1. zinc-blende CdTe (space group F-43m, #216), +1.5% biaxial strain parallel to (001): DFT-PBEsol min. optical phonon freq. at Γ (imag. as negative) 138.2 cm⁻¹, directionally averaged lattice thermal conductivity κ<sub>L</sub> at 300 K 6.572 W m-1 K-1, lattice contribution to the thermal conductivity normal to the c axis at 300 K 6.636 W m-1 K-1, c-axis component of the lattice thermal conductivity tensor at 300 K 6.444 W m-1 K-1, κ<sub>l</sub>,avg (300 K, no isotope scattering) 6.717 W m-1 K-1; vs measured: unstrained CdTe (F-43m): thermal conductivity 7.5 W/(m K) (300 K); unstrained CdTe (sphalerite, F-43m): thermal conductivity 5.85 W/(m K) (300 K)
2. Cu2RhAg (space group P3m1): DFT-PBEsol min. optical phonon freq. at Γ (imag. as negative) 66.46 cm⁻¹, ρ<sub>ph</sub>(300 K) in the ab plane 9.145 uOhm cm, phonon contribution to the c-axis resistivity at 300 K 13.97 uOhm cm, electron-phonon coupling parameter 0.306, electron mean free path at 300 K 10.08 nm
3. Ga2AlPAs2 (space group I-4m2): PET-OMat-S (machine-learned potential) min. optical phonon freq. at Γ (imag. as negative) 78.76 cm⁻¹, directionally averaged lattice thermal conductivity κ<sub>L</sub> at 300 K 33.69 W m-1 K-1, lattice contribution to the thermal conductivity normal to the c axis at 300 K 37.94 W m-1 K-1, κ<sub>l</sub>,avg (300 K, no isotope scattering) 34.37 W m-1 K-1
4. anti-NiAs-type NbN, -2% biaxial strain parallel to (0001): DFT-PBEsol min. optical phonon freq. at Γ (imag. as negative) 194.8 cm⁻¹, ρ<sub>ph</sub>(300 K) in the ab plane 15.87 uOhm cm, phonon contribution to the c-axis resistivity at 300 K 13.01 uOhm cm, electron-phonon coupling parameter 0.168, electron mean free path at 300 K 17.08 nm; vs measured: unstrained NbN (Fm-3m): electron–phonon coupling constant 0.906 (by McMillan's formula); unstrained NbN (cubic, Fm-3m): resistivity 58 μΩ cm; unstrained NbN (phase not stated): resistivity 58 μΩ cm